Calculated properties

Au2CdZn3AlGaS8 (P1) was studied in TM (remark: doubtful: it includes the strain energy of another functional's geometry), where its heat of formation equals -0.58 eV per atom.
In the lab, unstrained TiO2 (anatase, I41/amd) shows a refractive index of 2.55 (in air). In the lab, unstrained TiO2 (rutile, P42/mnm) shows an electronic permittivity of 7.37 (weighted mean over directions). Within DFT-PBEsol, titanium(IV) oxide-II (applied [001]–[100] shear of +3.6%) is found to have a wavenumber of the lowest-lying optical phonon at the Brillouin zone centre (negative if imaginary) of 143.7 1/cm, a mean high-frequency relative permittivity of 7.453 and a static refractive index n(0) averaged over directions of 2.730.
SrCa2Cd (P4mm) was studied in DFT-PBEsol, where its mean atomic volume equals 36.3 Å³ per atom.
orthorhombic ZrTiNiSi$_{3}$ (Amm2) was studied in DFT-r2SCAN, where its average DOS within approximately ±0.2 eV of the Fermi level equals 0.726 states/eV per atom.
Within DFT-PBEsol, NbTi2 (Fd-3m) (remark: without LO-TO splitting) is found to have a highest-frequency Γ mode without LO–TO splitting of 347 1/cm.
Within SG4, SrCaSc2P2O2 (Pm) (remark: doubtful: the cell and its end members may not have kept one structure) is found to have a mixing energy relative to SrScPO and CaScPO in the Pmc21 structure of 34.66 meV atom⁻¹.
tetragonal Ta$_{2}$Tl (I4/mmm) was studied in optB88-vdW, where its heat of formation equals 0.39 eV per atom.
Zn2As3Br (C2/c) was studied in DFT-PBEsol, where its transverse sound velocity v$_{t}$ of the polycrystalline aggregate equals 2.272 km/s and its θ$_{D}$ from elastic constants equals 268.0 K.
Within WC, MgRh2In (P4/mmm) is found to have a calculated E$_{g}$ of 0.00 eV.
CdI2-type nickel(IV) oxide was studied in RS-DDH, where its calculated E$_{g}$ equals 2.40 eV.
monoclinic AgCuGa$_{2}$Te$_{2}$S$_{2}$ (C2) was studied in DFT-HSE06, where its average electron effective mass equals 0.13 mₑ.
Measurements on unstrained CuInO2 (R-3m) find a volume of 13.60 Å³/atom (diffraction). 3R-copper indium oxide (uniaxial strain ∥ [11$\bar{2}$0]: -1.5%) was studied in DFT-PBEsol, where its mean atomic volume equals 13.5 Å³ per atom.